Simulation summary

r2SCAN meta-GGA run on RuNb8 (211) surface (#139) finished: vacuum work function = 3.96 eV
r2SCAN meta-GGA run on body-centered cubic niobium finished: magnetization M = 0.00 μB/atom
r2SCAN meta-GGA run on hafnium lead carbide MAX phase finished: Drude plasma frequency calculated with r2SCAN = 5.37 eV, electrical resistivity of a square nanowire 8 nm wide at 300 K (r2SCAN) = 21.1 μΩ·cm, r2SCAN electron-phonon resistivity at 77 K in the Ziman approximation = 2.95 μΩ·cm, r2SCAN Drude scattering time τ at 300 K = 10.2 fs, temperature coefficient of the phonon-limited resistivity at 300 K in r2SCAN = 0.372 % per K, ratio of the largest to the smallest principal resistivity calculated with r2SCAN = 4.20
r2SCAN meta-GGA run on ferroelectric lithium tantalate (#161) finished: formation energy = -2.95 eV atom⁻¹; vs observed: formation enthalpy -1419.2 kJ/mol (hexagonal, 298 K)
r²SCAN+rVV10 run on TlSbF6 (thallium hexafluoroantimonate) (#148) finished: calculated band-gap energy = 4.67 eV
r²SCAN+rVV10 run on InScTe2 (#166) finished: bulk modulus = 37 GPa
HSE06+D3 run on massicot (lead(II) oxide) finished: formation energy = -1.04 eV atom⁻¹; vs observed: formation enthalpy -217.3 kJ/mol (massicot (yellow), 298.15 K)
r²SCAN, static, by perturbation theory run on Na2SiS3 (#36) finished: maximum static SHG coefficient for parallel polarizations = 4.39 pm/V, powder average of the second-order non-linear coefficient d at zero frequency = 2.42 pm/V
HSE06 hybrid DFT run on Cu2CaSiTe3S (#8) finished: calculated smallest valence-to-conduction band separation at the same k-point = 1.97 eV, calculated band gap with SOC = 1.76 eV
r2SCAN meta-GGA run on Ga3Co2Y (#191) finished: formation energy = -0.41 eV atom⁻¹
r2SCAN meta-GGA run on Ag2MgGeTe4 (I-42m), (116) surface (remark: perhaps lowered by a distortion) finished: surface energy γ = 0.35 J m-2
Boltzmann equation in r²SCAN run on Ti3MgLa2Sr2O12 (#1) finished: r2SCAN BTE coherent share of κ_lat at 300 K = 41.47 %, κL,max/κL,min (r2SCAN, 300 K) = 1.21, smallest principal value of the lattice thermal conductivity tensor at 300 K calculated with the r²SCAN functional = 2.19 W/m·K, mean fractional phonon linewidth ⟨Γ/ω⟩ at T = 300 K from r²SCAN = 4.5 %, r2SCAN BTE lattice thermal conductivity at 300 K, averaged over x, y and z = 2.42 W/m·K
r²SCAN+rVV10 run on YSc2Te (Cmcm), (021) surface finished: surface energy γ = 1.17 J m-2
DFT (PBEsol) run on In9Co2Sr (10-10) surface (#191), treated as non-magnetic finished: vacuum work function = 3.46 eV
r2SCAN meta-GGA run on B2 ScRh (Pm-3m) finished: bulk modulus = 151 GPa
r2SCAN meta-GGA run on CaCl2 (Pbcn) finished: volume per atom = 27.8 Å3/atom; vs observed: CaCl2 (Pnnm): volume 28.09 Å³/atom (diffraction)
r2SCAN meta-GGA run on AuYSb (#194) finished: density ρ = 9.17 g cm⁻³, formation energy with respect to competing phases = 12 meV atom⁻¹, E_coh = 4.35 eV atom⁻¹, density of states at the Fermi level = 0.04 per eV per atom
r2SCAN meta-GGA run on Sr3IrC3N3 (#176) finished: G = 22 GPa, Young's modulus = 60 GPa
r²SCAN+rVV10 run on TiSe3 (titanium triselenide) (#11), (001) facet finished: valence band maximum below the vacuum level = 5.09 eV
r2SCAN meta-GGA run on Ga5Mg (#189) finished: calculated band-gap energy = 0.00 eV
strained cells' levels (r²SCAN, without spin-orbit coupling) run on GaZnAsS (#160) finished: electron DP constant = 6.9 eV
HSE06 hybrid DFT run on W2BaO6 (#12) finished: calculated smallest valence-to-conduction band separation at the same k-point = 2.60 eV, density ρ = 7.35 g cm⁻³, formation energy with respect to competing phases = 56 meV atom⁻¹
r²SCAN, from the optical spectrum run on Sn5Cu3Ba2 (#72) finished: ωp,intra = 3.93 eV
r2SCAN meta-GGA run on In3VO6 (Ia-3) finished: formation energy = -2.01 eV atom⁻¹
r²SCAN+rVV10 run on La3PbN (Pm-3m) finished: volume per atom = 26.6 Å3/atom
r²SCAN+U run on Ti2Ga2Zn2O9 (#12), treated as non-magnetic finished: formation energy = -2.40 eV atom⁻¹
HSE06 hybrid DFT run on Al2BaSb2O7 (#155) finished: lattice contribution to the a-axis thermal conductivity at 300 K (HSE06 + BTE) = 3.16 W/m·K, HSE06-BTE κl ∥ b at 300 K = 3.16 W/m·K, BTE-predicted c-direction phonon thermal conductivity κph at 300 K in HSE06 = 1.98 W/m·K, Λ50 at 300 K (phonon BTE, HSE06) = 15.2 nm, HSE06-BTE average κ_lat at 300 K with no isotope scattering = 2.78 W/m·K, HSE06-BTE ratio of four-phonon to total scattering for heat-conducting modes at T = 300 K = 15.0 %
r²SCAN+U+rVV10 run on Nb3TiO6 (#148) finished: volume per atom = 13.0 Å3/atom
HSE06 hybrid DFT run on NdPa2O6 (P-3m1) finished: density ρ = 9.46 g cm⁻³, formation energy with respect to competing phases = 17 meV atom⁻¹
r2SCAN meta-GGA run on Ga2CoHf6 (#189) finished: formation energy = -0.39 eV atom⁻¹
r2SCAN meta-GGA run on SnAu2Sc2 (#127) finished: density ρ = 9.83 g cm⁻³, E_coh = 4.44 eV atom⁻¹, density of states at the Fermi level = 0.34 per eV per atom
r2SCAN meta-GGA run on Ca3Al2O6 (tricalcium aluminate) (#148), (21-31) facet finished: surface energy γ = 1.22 J m-2